- NaLiCa2F6 [R3]: r²SCAN me* in the ab plane 0.63 m_0, electron effective mass along [001] 0.61 m_0
- monoclinic Pd4Cu2Au3 [No. 12]: r²SCAN copper electric field gradient (Vzz) -1.12 ×10²¹ V/m², EFG asymmetry parameter η at the Cu site 0.45, magnitude of CQ(Cu) 5.94 MHz, frequency of the uppermost Cu NQR line 3.07 MHz
- orthorhombic Cr2Pd6Au [No. 69]: r²SCAN nearest-neighbour Cr–Pd distance 2.69 Å, nearest-neighbour Pd–Au distance 2.74 Å, Pd–Pd nearest-neighbor distance 2.75 Å
- FeNi6Ga [P4/mmm]: r²SCAN net spin moment 0.80 μB per atom
- orthorhombic La2Co2GaC [No. 71]: r²SCAN (remark: With all its spins parallel, the crystal lies 14 meV per spin above this order in r2SCAN, which is far less than in the model. So its spins don't follow the model, and none of these values can be relied on) asymptotic Curie temperature -220 K
- Y3RuBr3 [P21/m]: r2SCAN+rVV10 Bader volume averaged over Y sites 17.0 Å3, Bader volume averaged over Ru sites 31.9 Å3, Bader volume averaged over Br sites 37.4 Å3
- Cs2CoCl4 [Pnma]: r2SCAN+U+rVV10 shifted to the HSE06 gap index of refraction for a-polarized light (589 nm) 1.69, refractive index nb at 589 nm 1.68, RI at 589 nm (along c) 1.68; vs lab value: refractive index 1.585 (powder, at 589 nm, middle principal value, grain immersion in white light), refractive index 1.575 (least principal value)
- monoclinic Ag5ZnGa4 [No. 12]: r²SCAN Ga 4p PDOS per atom integrated over occupied states 2.4, EF-referenced center of mass of the occupied Ga 4p partial DOS -3.65 eV
- tetragonal Ti5CoNi4 [No. 123]: r²SCAN mean atoms-in-molecules (AIM) charge on Ti 1.31 e, mean atoms-in-molecules (AIM) charge on Co -1.26 e, mean atoms-in-molecules (AIM) charge on Ni -1.32 e
- monoclinic BaMg6Zn3 [No. 11]: r²SCAN atomic volume 23.1 A^3/atom
- cubic Tl2CuCrBr6 [No. 225]: r2SCAN+U+rVV10 nearest-neighbour Cr–Br distance 2.53 Å, nearest-neighbour Cu–Br distance 2.58 Å, nearest-neighbour Tl–Br distance 3.62 Å
- cubic Ca3Ni6Zn2 [No. 229]: r²SCAN number of electrons per f.u. not assigned to any atom 0.28